First-principles data

* Ga3P2N (Cmc21): GGA-PBEsol cell volume per atom 17 Å³ per atom
* ordered Mg0.125Zn0.875O (C2/m), -1% biaxial strain in the (001) plane: rigid-ion Morse (force field) cell volume per atom 9 Å³ per atom
* ordered SnS1.4Se0.6 (P3m1), P3m1 order with 30% unlike pairs: PET-MAD-S 1.6+D3(BJ) (machine-learned potential) cell volume per atom 24 Å³ per atom
* Sc2YInO6 (R3), +1% biaxial strain in the (0001) plane: LDA cell volume per atom 12 Å³ per atom
* TiTaN2 (P4/mmm): SevenNet-0 (machine-learned potential) cell volume per atom 10 Å³ per atom
* cubic perovskite NaNbO3: SevenNet-l3i5 (machine-learned potential) cell volume per atom 13 Å³ per atom [measured: volume 12.24 Å³/atom (diffraction)]
* InGaZnO4 (R3m), -2.4% uniaxial strain along [0001]: GGA-PBEsol cell volume per atom 12 Å³ per atom
* ScLaBiFeO6 (R3), -1.5% uniaxial strain along [0001]: SevenNet-l3i5 (machine-learned potential) (remark: not the ground state) cell volume per atom 13 Å³ per atom
* Nb2Cu (P4/mmm): GGA-PBE cell volume per atom 18 Å³ per atom
* ordered Cd0.25Zn0.75O (Pm): GGA-PBEsol cell volume per atom 13 Å³ per atom
* 3R-MoS2 (R3m), at 0.5 GPa: MACE-MPA-0+D3(BJ) (machine-learned potential) cell volume per atom 17 Å³ per atom [measured: MoS2 (R3m) at ambient pressure: volume 17.73 Å³/atom (diffraction)]
* Ni3Au3Sn2 (Pm), +1% biaxial strain in the (001) plane: GGA-PBE cell volume per atom 17 Å³ per atom
* SrGe2 (I4/mmm): GGA-PBE cell volume per atom 30 Å³ per atom [measured: SrGe2 (P-3m1): volume 25.11 Å³/atom (diffraction)]
* 4H-SiC (P63mc), started as P63mc (form 1): GGA-PBEsol cell volume per atom 10 Å³ per atom [measured: SiC (27-layer polytype, R3m): volume 10.34 Å³/atom (diffraction)]
* ordered Cd0.1Zn0.9 (Amm2), -1.5% biaxial strain in the (001) plane: GGA-PBEsol cell volume per atom 15 Å³ per atom
* Pt5InAs (P4/mmm): GGA-PBE cell volume per atom 17 Å³ per atom